Computed values

| Compound | Symmetry | System | Theory | Cell volume per atom [Å³/atom] | lab value |
|---|---|---|---|---|---|
| FeMnAs | P-62m, #189 | - | PBEsol | 12.5 | volume = 13.38 Å³/atom (diffraction) |
| MgTi2O4 | Fd-3m | at 2.5 GPa | PBEsol | 10.6 | - |
| Mo2W2Se7Te | P3m1, #156 | - | PBE+D3(BJ) | 20.3 | - |
| SnKCsF6 | P3m1, #156 | - | PBEsol | 17.5 | - |
| NbTaP2 | Imm2, #44 | under biaxial strain of +2% in the (100) plane | PBE | 16.3 | - |
| SnGeSi14 | P-42m, #111 | under uniaxial strain of +4.5% in the [001] direction | r2SCAN | 21.5 | - |
| AlGaInAs3 | P3m1, #156 | - | GFN1-xTB (tight binding) | 23.6 | - |
| ZrTaGe2 | Pmm2 | -2.4% uniaxial strain along [010] | PBEsol | 17.6 | - |